compound	symmetry	system	method	remark	result	experimental value
ZnGeN2	R-3m	-	PBE+D3(BJ)	-	theoretical band gap E_g 0.69 eV	ZnGeN2 (Pna21): band gap = 3.2 eV (powder, diffuse reflectance at room temperature)
Al2AsSb	P3m1	-	PET-MAD-S 1.6 (machine-learned potential)	-	modulus of rigidity (Hill average) 32.31 GPa; aggregate Young's modulus Y (VRH) 81.88 GPa; single-crystal elastic constant C11 102.8 GPa; single-crystal elastic constant C12 40.12 GPa; single-crystal elastic constant C13 28.71 GPa; single-crystal elastic constant C33 127.4 GPa	-
FeCoPt2	I-4m2	-	r²SCAN	-	net magnetization 1.47 μB per atom	-
Ge3Si3N8	C2	-	GGA-PBE	doubtful	directionally averaged hole effective mass (harmonic mean) 1.374 m0	-
RbCrSi3O8	P-1	-	PBE+U	-	a-axis length 7.266 Å; cell parameter along the b axis 7.809 Å; cell parameter along the c axis 8.412 Å	-
VMoN2	P4/mmm	on the lattice of TiMoN2	RPBE	doubtful	theoretical band gap E_g 0.00 eV	-
Na2MnF6	Fm-3m	-	PBE0	-	theoretical band gap E_g 6.29 eV	-
BaCaTi2O6	Fm-3m	-	LDA	-	theoretical E_g (direct) 1.790 eV	-